First-principles data

ordered Hf2OsAl1.5In1.5 (space group P-6m2, No. 187) (superlattice period 1 + 1) was studied in LDA, where its electronic DOS in a window of about ±0.4 eV centered on the Fermi energy equals 0.671 states/eV per atom.
TaTiSi2 (space group P21/m) (4 + 4 superlattice) was studied in MACE-MPA-0 (machine-learned potential), where its compression modulus equals 170 GPa.
CsSbTe2 (space group R3m) was studied in rMS-RPBEl, where its formation energy equals -0.5 eV per atom.
Within DD-r²SCANH, Si2Ge2N4SO (space group Cm, No. 8) (superlattice period 1 + 1) is found to have a calculated band gap of 5.7 eV.
HfNb2 (space group Cmcm) was studied in HSE, where its V/N equals 19 Å3/atom.
Within EAM (force field), Ti2AgAu (space group P2/m, No. 10) (superlattice period 2 + 2) is found to have a V/N of 18 Å3/atom.
Within HSE, SrNi2GaSi (space group P4/nmm, No. 129) (remark: doubtful: it relaxed to a cell whose proportions differ from the given one's by over 8%) is found to have a V/N of 17 Å3/atom.
AgInSeTe (space group R3m, No. 160) was studied in r²SCAN, where its V/N equals 31 Å3/atom.
Os2MnCoSn8 (space group P4212, No. 90) (superlattice period 2 + 2) was studied in r²SCAN (remark: doubtful: it includes the strain energy of another functional's geometry), where its formation energy equals 0.1 eV per atom.
Within v2-sregTM, MgAg2SnTe4 (space group P-42m, No. 111) is found to have a calculated band gap of 0.0 eV.
Within LAK, Rh3Sn (space group Pm-3m, No. 221) is found to have an electronic DOS in a window of about ±0.4 eV centered on the Fermi energy of 0.907 states/eV per atom.
ScTaN2 (space group R3m) was studied in vdW-DF3-opt1 (remark: doubtful: it includes the strain energy of another functional's geometry), where its formation energy equals -1.9 eV per atom.
Within SevenNet-0+D3(BJ) (machine-learned potential), NbSeSH (space group R3m, No. 160) (superlattice period 1 + 1) is found to have a V/N of 17 Å3/atom.
AgHgAlGaO4 (space group P-6m2, No. 187) (superlattice period 2 + 2) was studied in GGA-PBEsol, where its formation energy equals -1.6 eV per atom.
MgAlY6C2 (space group P4/mmm, No. 123) (superlattice period 1 + 1) was studied in BLYP (remark: doubtful: it includes the strain energy of another functional's geometry), where its formation energy equals -0.4 eV per atom.
Within OFR2, Cu3Ag3Al2 (space group P21/m) (2 + 2 superlattice) (remark: doubtful: it includes the strain energy of another functional's geometry) is found to have a formation energy of -0.1 eV per atom.
Within MACE-MPA-0 (machine-learned potential), Mn2CoSn (space group F-43m) is found to have a formation energy of 0.0 eV per atom.
Within vdW-DF-cx, SbInO3 (space group R3c, No. 161) is found to have a formation energy of -1.5 eV per atom.
Ti3Ag (space group Pm-3n, No. 223) was studied in HSE, where its calculated band gap equals 0.0 eV.
Within SevenNet-0 (machine-learned potential), MnVFeSi (space group F-43m) (1 + 1 superlattice) (remark: not the ground state) is found to have a V/N of 12 Å3/atom.
CoGaGe (space group Pnma) was studied in BEEF-vdW, where its formation energy equals -0.1 eV per atom.
Within GAM, InN (indium(III) nitride) (space group P42/mnm, No. 136) is found to have a R at 589 nm of 21.20 %, a RI at 589 nm of 2.565, an extinction coefficient k at 589 nm of 0.559, a RI at 193 nm of 1.912 and an extinction coefficient k at 193 nm of 1.174. Experiment gives InN (P63mc) a refractive index of 3.05.
NbMnNi2 (space group I4/mmm, No. 139) was studied in r²SCAN, where its net spin moment equals 0.7 μ_B/atom.
rock salt tin monotelluride (space group Fm-3m, No. 225) was studied in SevenNet-0 (machine-learned potential), where its V/N equals 33 Å3/atom. When it is measured, the volume is 31.55 Å³/atom (diffraction).